Within r2SCAN, NaBaTiNbO6 (space group R3m) is found to have a mean atomic volume of 12.7 Å³/atom.
Within r2SCAN+U, Nb2NiO6 (space group #136) is found to have a computed smallest direct band-gap energy E_g,dir of 2.66 eV. In the lab, Nb2NiO6 (columbite-type orthorhombic, Pbcn) shows a band gap of 2.2 eV.
Within r2SCAN, CrTl3S4 (space group #217) is found to have a maximum local moment m_max of 1.27 Bohr magnetons, a saturation magnetization of 0.05 T, an absolute value of the spin polarization at E_F of 100 % and a lowest energy among non-FM spin configurations, referenced to FM of 2 meV per magnetic atom.
Ni2Lu7 (space group #15) was studied in PBE, where its magnetization M equals 0.00 Bohr magnetons per atom.
Within r2SCAN, ScYLi6O6 (space group #146) is found to have a decomposition energy ΔE_d (compound minus competing phases) of 58 meV/atom.
Within r2SCAN, FeMgF6 (space group #102) is found to have a formation energy from the elements of -2.78 eV per atom.
CsCrF4 (space group P-62m) was studied in r2SCAN+U, where its maximum local moment m_max equals 2.35 Bohr magnetons, its saturation magnetization equals 0.00 T and its lowest energy among non-FM spin configurations, referenced to FM equals -17 meV per magnetic atom.
Within PBEsol+DMFT at 600 K, paramagnetic, VHgCl3 (space group #63) (double counting: following, kelvin: 600) is found to have a computed energy gap of the paramagnetic state from dynamical mean-field theory of 0.0 eV, a largest screened local moment along one axis from paramagnetic DMFT of 2.9 Bohr magnetons and a largest DMFT instantaneous on-site magnetic moment (z component) of 3.07 Bohr magnetons.
HgAg2I4 (space group #111) was studied in r2SCAN+rVV10, where its ρ_calc equals 5.98 g/cm3, its decomposition energy ΔE_d (compound minus competing phases) equals 9 meV/atom and its cohesive energy (E_coh) equals 2.13 eV per atom. In experiments on HgAg2I4 (tetragonal, I-4), the density is 6.1 g/cm³.
Within r2SCAN, V5CdRb4O15Cl (space group #75) is found to have a formation energy from the elements of -2.45 eV per atom.
Within HSE06, HfSrF6 (space group #67) is found to have a computed energy band gap of 9.65 eV.
Li (space group #194) was studied in r2SCAN, where its formation energy from the elements equals 0.09 eV per atom.
P2-type CoNaO2 was studied in r2SCAN+U, where its shallow-donor binding energy in the hydrogenic effective-mass approximation equals 349.70 meV, its effective donor Bohr radius a_D equals 2.8 Å and its static permittivity ε_s in the screened Coulomb potential of a point charge equals 7.8.
Within r2SCAN+rVV10, LiMnS2 (space group I-42d) is found to have a mean atomic volume of 18.8 Å³/atom.
SnBaTl4Te4 (space group #10) was studied in r2SCAN+rVV10, where its formation energy from the elements equals -0.65 eV per atom.
Within PBE against the same mixture, HfSrRb2O4 (space group #13) (compare: mixture) is found to have an E(compound) − E(competing-phase mixture) in DFT-PBE of 37 meV/atom.
Within r2SCAN, Ni2Ti4As3 (space group #38) is found to have a magnetization M of 0.00 Bohr magnetons per atom.
TiS (space group #166) was studied in PBE, where its magnetization M equals 0.00 Bohr magnetons per atom.
Within PBE, MnCoSb2 (space group P-3m1) is found to have a formation energy from the elements of -0.08 eV per atom.
Within PBE, Cr4V3Si2B10 (space group #65) is found to have a computed energy band gap of 0.00 eV.
Within r2SCAN, CuCs3Br2F3 (space group #2) (remark: the magnetic order is undecided) is found to have a magnetization M of 0.11 Bohr magnetons per atom.
AgRb2P (space group #63) was studied in r2SCAN+rVV10, where its magnetization M equals 0.00 Bohr magnetons per atom.
Within HSE06, CoNiO3 (space group #146) is found to have a magnetization M of 0.20 Bohr magnetons per atom.
Ac2MnFeO6 (space group P-1) was studied in r2SCAN+U, where its magnetization M equals 0.70 Bohr magnetons per atom.
Within r2SCAN, V2SiB2 (space group #194) is found to have a mean atomic volume of 10.1 Å³/atom.
Within r2SCAN+rVV10, CuI (space group #225) is found to have a formation energy from the elements of 0.03 eV per atom. As measured, CuI (F-43m) has a formation enthalpy of -67.8 kJ/mol (298.15 K).
Within r2SCAN+rVV10, ordered Cs1.5Na0.5Br (space group #164) is found to have a magnetization M of 0.00 Bohr magnetons per atom.
Within r2SCAN, ordered HgI1.5Br0.5 (space group #160) is found to have a formation energy from the elements of -0.39 eV per atom.
BaMnS2O8 (space group #150) was studied in r2SCAN, where its mean atomic volume equals 14.4 Å³/atom.
Si (space group #88) was studied in PBE, where its magnetization M equals 0.00 Bohr magnetons per atom.
Within r2SCAN, cubic Laves phase Ir2Eu is found to have a mean atomic volume of 18.4 Å³/atom.
Within r2SCAN+U+rVV10, Mn3O4 (space group I41/amd) is found to have a maximum local moment m_max of 4.01 Bohr magnetons, a saturation magnetization of 0.00 T and a lowest energy among non-FM spin configurations, referenced to FM of -47 meV per magnetic atom. Measurements on it find an ordered moment of 4.2 μB (give or take 0.1, for Mn²⁺ on the tetrahedral site, the largest, at 10 K, by neutron diffraction, on a powder of the natural mineral) and a saturation magnetisation of 0.274 T (body-centred tetragonal, 0 K).